First-principles data

hexagonal intermetallic InSn [P6₃/mmc, hexagonal]
functional: RPA@r2SCAN
formation energy from the elements: 0.14 eV/atom

tetragonal intermetallic VAu₄ [I4/mmm, tetragonal], biaxial ε∥ = -3%, (001) plane
functional: r2SCAN meta-GGA
cell volume per atom: 16.4 A^3/atom

monoclinic cesium gold sulfide (CsAuS₃) [C2/c, monoclinic]
functional: DFT-LDA
remark: doubtful
directional harmonic mean hole mass ⟨1/mh*⟩⁻¹: 1.664 m_e

monoclinic intermetallic IrPtAg₂Cu₆ [Pm, monoclinic]
functional: MS-PBEl
formation energy from the elements: 0.05 eV/atom

cubic intermetallic RhGa₃ [Pm3̄m, cubic]
functional: DFT (PBEsol)
formation energy from the elements: -0.17 eV/atom
experiment: RhGa3 (P42/mnm): formation enthalpy -179.6 kJ/mol (powder, high-temperature direct synthesis calorimetry)

orthorhombic beryllium cadmium telluride (BeCd₃Te₄) [Amm2, orthorhombic]
functional: DFT (PBEsol)
cell volume per atom: 30.9 A^3/atom

trigonal calcium silver selenide (CaAg₂Se₂) [P3̄m1, trigonal]
functional: r2SCAN meta-GGA
cell volume per atom: 23.2 A^3/atom

geikielite (MgTiO3) [R-3], +2% biaxial strain in the (11-20) plane
functional: BEEF-vdW
cell volume per atom: 10.9 A^3/atom
experiment: unstrained MgTiO3 (R-3): volume 10.25 Å³/atom (diffraction)

tetragonal intermetallic TaPt₂Ag [P4/mmm, tetragonal], lattice fixed to that of HfPt₂Ag
functional: r2SCAN+SOC
calculated energy gap: 0.00 eV

hexagonal lanthanum platinum palladium phosphide (La₂PtPdP₂) [P6̄m2, hexagonal], biaxial ε∥ = +2%, (0001) plane
functional: DFT (PBEsol)
remark: without LO-TO splitting
ω_max(Γ): 260 1/cm

trigonal silicon carbide (SiC) [P3m1, trigonal], uniaxially strained by +3% along [112̄0], zero transverse strain
functional: non-SCC DFTB (tight binding)
lowest q = 0 optical phonon frequency ν_opt (minus sign if imaginary): 161.3 1/cm

AuScS2 [R-3m]
functional: r2SCAN meta-GGA
ρ: 5.573 g/cc
average nearest-neighbor distance: 2.360 Å
a: 3.797 Å
c: 21.91 Å
average distance from the Sc site to its 6 nearest neighbors: 2.583 Å